When NiCl2 (R-3m) is measured, the volume is 20.31 Å³/atom (diffraction). rVV10 predicts that hexagonal nickel chloride (NiCl2) (P63mc) has a volume of 20.0 Å³/atom.
r2SCAN-L gives a Cu-on-Mo substitution (Cu_Mo) in 2H-MoS2 (P63/mmc) (12.5% Cu) (remark: doubtful) a net spin moment of the cell of 0.250 μB and a largest spin moment on one atom of 0.057 μB.
HSE06 predicts that the (101) surface of tetragonal rubidium palladium iodide (Rb2PdI6) (I4/m) (19.0 Å film) has a calculated band gap of 1.07 eV.
r2SCAN+D3(BJ) predicts that orthorhombic Ba3Au4 intermetallic (Immm) (remark: doubtful: it includes the strain energy of another functional's geometry) has a formation energy of -0.77 eV/atom.